MnCoRuSn (space group Pmmm) by PBEsol+SOC → net magnetization 1.01 μB/atom
Sm3YO4Br4 (space group I4mm) by hybrid DFT (HSE06) (remark: doubtful: it relaxed to a cell whose proportions differ from the given one's by over 8%) → net magnetization 1.25 μB/atom
TbNbSi (space group P4/nmm) by DFT (PBEsol) → net magnetization 2.19 μB/atom
CoNi2 (space group I4/mmm) by optB88-vdW → net magnetization 0.97 μB/atom
Ni2TaPO7 (space group Cm) by HISS (remark: not the ground state) → net magnetization 0.36 μB/atom
Sr2Mn3As2O2 (space group I-4m2) by hybrid DFT (HSE06) → net magnetization 0.55 μB/atom
LiRuAs2O6 (space group R3) by HISS (remark: not the ground state; doubtful) → net magnetization 0.30 μB/atom
Li2CoSnO4 (space group P2/m) by hybrid DFT (HSE06) → net magnetization 0.38 μB/atom
KMnO2 (space group P2/c) by DFT (PBEsol) → net magnetization 0.00 μB/atom
MnIrRhSn (space group Pmmm) by MS-B86bl (remark: not the ground state) → net magnetization 1.14 μB/atom
MoAg8 (space group I4/mmm) by DFT (r2SCAN) → net magnetization 0.44 μB/atom
Sr2AlFeO6 (space group Fm-3m) by TPSS (remark: not the ground state) → net magnetization 0.30 μB/atom
SrRuTeO6 (space group P312), at 5 GPa by optB88-vdW → net magnetization 0.22 μB/atom
CrHfAs2 (space group P-3m1), +1% biaxial strain parallel to (0001) by DFT (LDA) → net magnetization 0.00 μB/atom
Heusler TiCo2Al, under uniaxial strain of -1% in the [110] direction by DFT (LDA) → net magnetization 0.17 μB/atom; vs experiment: unstrained TiCo2Al (Fm-3m): saturation moment per atom = 0.185 μB
Sc3FeO (space group Pm-3m) by HSE12 → net magnetization 0.28 μB/atom
MnGeN2 (space group P63/mmc), on the lattice of CoGeN2 by DFT (r2SCAN) → net magnetization 0.72 μB/atom
Rb4RuO4 (space group C2/m), under +3.38% shear between [100] and [010] by DFT (PBEsol) → net magnetization 0.22 μB/atom
FrRuCl2F4 (space group P-1) by MS-PBEl (remark: not the ground state) → net magnetization 0.38 μB/atom
ScReNi4 (space group F-43m) by DFT (PBEsol) → net magnetization 0.38 μB/atom
Fe3RuPt8 (space group C2/m) by AM05 (remark: not the ground state) → net magnetization 0.91 μB/atom
Heusler MnCo2Si (space group Fm-3m), -0.5% biaxial strain parallel to (001) by DFT (r2SCAN) → net magnetization 1.25 μB/atom; vs experiment: unstrained MnCo2Si (Fm-3m): saturation moment per atom = 1.225 μB
Li3CoO4 (space group Cmmm), at the lattice parameters of Li3IrO4 by DFT (PBEsol) → net magnetization 0.25 μB/atom
TiTa2V3N6 (space group P3m1), at the lattice parameters of TiTa2Nb3N6 by hybrid DFT (HSE06) → net magnetization 0.09 μB/atom